{"formula": "Hf3ZrO8", "sg": "I-42m", "case": "neutral Zr-on-Hf antisite (site 1 of 2), 24-atom cell", "xc": "RPBE", "calculated width of the largest electronic gap close to E_F [eV]": 4.318, "calculated E_gap (HOMO-LUMO) [eV]": 4.318}
{"formula": "GeTiO3", "case": "Sb substituting for Ge in a sheet, 1 in 6", "xc": "LDA", "calculated width of the largest electronic gap close to E_F [eV]": 1.583, "calculated E_gap (HOMO-LUMO) [eV]": 0.054}
{"formula": "TiO2(B)", "sg": "C2/m", "case": "N substituting for O (site 3 of 4), 6.25% N", "xc": "HSE06", "remark": "doubtful", "calculated width of the largest electronic gap close to E_F [eV]": 2.233, "experiment": "TiO2 (TiO2 (B), C2/m): band gap 3.0 eV (n-type)"}
{"formula": "K4ZnP2", "sg": "R-3m, no. 166", "xc": "HSE06", "calculated width of the largest electronic gap close to E_F [eV]": 1.759, "calculated E_gap (HOMO-LUMO) [eV]": 1.759}
{"formula": "PbTiO3", "sg": "Cmm2, no. 35", "case": "under -2.4% of biaxial strain in the (110) plane", "xc": "HSE06", "calculated width of the largest electronic gap close to E_F [eV]": 3.034, "calculated E_gap (HOMO-LUMO) [eV]": 3.034}
{"formula": "SnGeS3Se", "sg": "P3m1, no. 156", "case": "neutral S-site vacancy (site 3 of 3), 24-atom cell", "xc": "r2SCAN0", "calculated width of the largest electronic gap close to E_F [eV]": 1.516, "calculated E_gap (HOMO-LUMO) [eV]": 1.516}
{"formula": "Sc3InN4", "sg": "Pm-3m, no. 221", "case": "neutral In-site vacancy, 32-atom cell", "xc": "B3LYP+D3(BJ)-ATM", "remark": "doubtful", "calculated width of the largest electronic gap close to E_F [eV]": 0.826, "total spin magnetic moment of the cell [Bohr magnetons]": 0.500, "max. atomic spin moment m_s [Bohr magnetons]": 0.058}
{"formula": "Li2S", "sg": "I4/mmm", "case": "neutral S interstitial, under -1% of biaxial strain in the (001) plane, 48-atom cell", "xc": "r2SCAN+D3(BJ)", "calculated width of the largest electronic gap close to E_F [eV]": 3.067, "calculated E_gap (HOMO-LUMO) [eV]": 3.067}
{"formula": "Al4PAs2Sb", "sg": "Pmm2, no. 25", "case": "neutral P-on-Sb antisite defect, 32-atom cell", "xc": "PBEsol+D3", "calculated width of the largest electronic gap close to E_F [eV]": 0.882, "calculated E_gap (HOMO-LUMO) [eV]": 0.882}
{"formula": "GeSi5", "sg": "P3m1, no. 156", "case": "neutral Li at an interstitial site, 24-atom cell", "xc": "GFN1-xTB (tight binding)", "calculated width of the largest electronic gap close to E_F [eV]": 0.416, "calculated E_gap (HOMO-LUMO) [eV]": 0.000}
{"formula": "Hf2ZrS6", "case": "neutral S vacancy (next to 3 Hf) in a sheet, 27-atom cell", "xc": "LDA", "calculated width of the largest electronic gap close to E_F [eV]": 1.374, "calculated E_gap (HOMO-LUMO) [eV]": 0.000}
{"formula": "GaAlAs2", "sg": "P1", "case": "Sn substituting for Al (site 1 of 3), 1 in 6", "xc": "PBE", "calculated width of the largest electronic gap close to E_F [eV]": 0.453, "calculated E_gap (HOMO-LUMO) [eV]": 0.000}
{"formula": "rhombohedral GaF3", "case": "neutral interstitial Ga, 32-atom cell", "xc": "rSCAN", "calculated width of the largest electronic gap close to E_F [eV]": 3.765, "calculated E_gap (HOMO-LUMO) [eV]": 0.000, "experiment": "undoped GaF3 (R-3c): band gap 9.8 eV"}
{"formula": "MgCd2ZnSe4", "sg": "Amm2", "case": "Al substituting for Mg, 1 in 4", "xc": "mBJ", "calculated width of the largest electronic gap close to E_F [eV]": 2.222, "calculated E_gap (HOMO-LUMO) [eV]": 0.000}
{"formula": "Pb2SSe", "sg": "P4/nmm, no. 129", "xc": "LDA", "calculated width of the largest electronic gap close to E_F [eV]": 0.327, "calculated E_gap (HOMO-LUMO) [eV]": 0.327, "experiment": "PbS0.5Se0.5 (alloy, Fm-3m): band gap 0.33 eV (300 K)"}
{"formula": "BN", "sg": "P-6m2, no. 187", "xc": "LDA", "calculated width of the largest electronic gap close to E_F [eV]": 4.168, "calculated E_gap (HOMO-LUMO) [eV]": 4.168, "experiment": "optical gap 6.04 eV (deep-UV cryogenic micro-photoluminescence of the exciton)"}
{"formula": "Os3Sn15O14", "sg": "Cm, no. 8", "case": "neutral O-site vacancy (site 6 of 10), 32-atom cell", "xc": "HSE06@PBE", "calculated width of the largest electronic gap close to E_F [eV]": 2.120, "calculated E_gap (HOMO-LUMO) [eV]": 2.120}
{"formula": "Zn5SSe4", "sg": "Cm, no. 8", "case": "neutral interstitial Zn, 30-atom cell", "xc": "HSE06@PBE", "calculated width of the largest electronic gap close to E_F [eV]": 1.327, "calculated E_gap (HOMO-LUMO) [eV]": 0.910, "experiment": "ZnS0.2Se0.8 (P63mc): band gap 2.84 eV (nanostructure, UV-vis absorption edge)"}
{"formula": "SiO2", "sg": "P3_121, no. 152", "case": "neutral O-site vacancy, 27-atom cell", "xc": "PBE+D3(BJ)", "calculated width of the largest electronic gap close to E_F [eV]": 5.948, "calculated E_gap (HOMO-LUMO) [eV]": 5.948, "experiment": "undoped SiO2 (quartz, P3121): band gap 9.0 eV (approximate)"}
{"formula": "RbAlSiO4", "sg": "P6_3, no. 173", "xc": "PBE", "calculated width of the largest electronic gap close to E_F [eV]": 4.547, "calculated E_gap (HOMO-LUMO) [eV]": 4.547}
{"formula": "monoclinic ZrO2", "sg": "P21/c", "case": "neutral Zr vacancy, 24-atom cell", "xc": "PBE", "remark": "doubtful: the moment doesn't fit the electron count, so bands are partly filled on this k-mesh", "calculated width of the largest electronic gap close to E_F [eV]": 3.165, "calculated E_gap (HOMO-LUMO) [eV]": 0.000, "experiment": "undoped ZrO2 (P21/c): band gap 5.5 eV"}
{"formula": "In5Al2P7", "sg": "Cm, no. 8", "case": "Ga-on-Al substitution (site 1 of 2), 1 in 6", "xc": "HSE06@PBE", "calculated width of the largest electronic gap close to E_F [eV]": 1.796, "calculated E_gap (HOMO-LUMO) [eV]": 1.796}
{"formula": "SnGe3Si2N8", "sg": "Pm, no. 6", "case": "C-on-N substitution (site 1 of 8), 6.25% C", "xc": "HSE06@PBE", "calculated width of the largest electronic gap close to E_F [eV]": 1.665, "calculated E_gap (HOMO-LUMO) [eV]": 1.665, "total spin magnetic moment of the cell [Bohr magnetons]": 1, "max. atomic spin moment m_s [Bohr magnetons]": 0.232}
{"formula": "CsRbClI", "sg": "P4mm, no. 99", "xc": "HSE06@PBE", "calculated width of the largest electronic gap close to E_F [eV]": 5.064, "calculated E_gap (HOMO-LUMO) [eV]": 5.064}
{"formula": "ScInAl2S6", "sg": "R3, no. 146", "case": "Ga-on-Al substitution (site 1 of 2), 1 in 8", "xc": "PBE0", "calculated width of the largest electronic gap close to E_F [eV]": 3.617, "calculated E_gap (HOMO-LUMO) [eV]": 3.617}
{"formula": "Ga5Al2PAs6", "sg": "Cm, no. 8", "case": "Sb-on-As substitution (site 5 of 6), 1 in 18", "xc": "PBE", "calculated width of the largest electronic gap close to E_F [eV]": 0.704, "calculated E_gap (HOMO-LUMO) [eV]": 0.704}
{"formula": "BiSbSe2Te", "case": "Si-on-Sb substitution in a sheet, 1 in 7", "xc": "HSE06+D3(BJ)", "remark": "doubtful", "calculated width of the largest electronic gap close to E_F [eV]": 0.554}
{"formula": "Ga5AlP5As", "sg": "Pm", "case": "Zn substituting for Ga (site 1 of 5), 1 in 10", "xc": "PBE+D3(BJ)", "calculated width of the largest electronic gap close to E_F [eV]": 1.269, "calculated E_gap (HOMO-LUMO) [eV]": 0.000}
{"formula": "Sn3SiS8", "case": "Sb-on-Sn substitution (site 2 of 2) in a sheet, 1 in 6", "xc": "optB86b-vdW", "calculated width of the largest electronic gap close to E_F [eV]": 0.698, "calculated E_gap (HOMO-LUMO) [eV]": 0.000}
{"formula": "In2GaAlN4", "sg": "P3m1, no. 156", "xc": "PBE", "calculated width of the largest electronic gap close to E_F [eV]": 0.531, "calculated E_gap (HOMO-LUMO) [eV]": 0.531}
{"formula": "HfZrTi2O8", "sg": "I-4, no. 82", "xc": "r2SCANh", "calculated width of the largest electronic gap close to E_F [eV]": 4.513, "calculated E_gap (HOMO-LUMO) [eV]": 4.513}
{"formula": "CaMgF4", "sg": "Cmmm, no. 65", "xc": "HSE06@PBE", "calculated width of the largest electronic gap close to E_F [eV]": 8.873, "calculated E_gap (HOMO-LUMO) [eV]": 8.873}